RbOH [Cmcm] was studied in DFT-PBE, where its volume equals 18.7 Å³ per atom.
Within optB88-vdW, MgSi$_{8}$Zr$_{11}$ [P4/m] is found to have a near-Fermi-level density of states (DOS, window half-width ≈ 0.4 eV) of 0.615 states/eV per atom.
AgCuIn [I4mm] was studied in MS2, where its near-Fermi-level density of states (DOS, window half-width ≈ 0.2 eV) equals 0.237 states/eV per atom and its mean carrier speed at the Fermi energy equals 12.11 10⁵ m/s.
calcite-type CMgO$_{3}$ was studied in SevenNet-0 (machine-learned potential), where its volume equals 9.6 Å³ per atom. When it is measured, the volume is 9.32 Å³/atom (diffraction).
CuPt-ordered AlAs$_{2}$Ga was studied in GW (G₀W₀@PBE), where its computed band gap E$_{g}$ equals 1.68 eV.
Ge$_{2}$Pb$_{3}$Te$_{5}$ [R$\bar{3}$m] (biaxially strained by +2% in the (10$\bar{1}$0) plane, cell otherwise fixed) was studied in DFT-PBEsol, where its CBM effective mass equals 0.11 m_0.
C$_{5}$PbSi$_{4}$ [P3m1] was studied in PET-OMAD-S (machine-learned potential), where its formation enthalpy equals 0.24 eV/atom.
Within PET-OMat-S (machine-learned potential), CrNbS$_{4}$ [Cmmm] ([001] axis strained uniaxially by -1%) is found to have a volume of 19.2 Å³ per atom.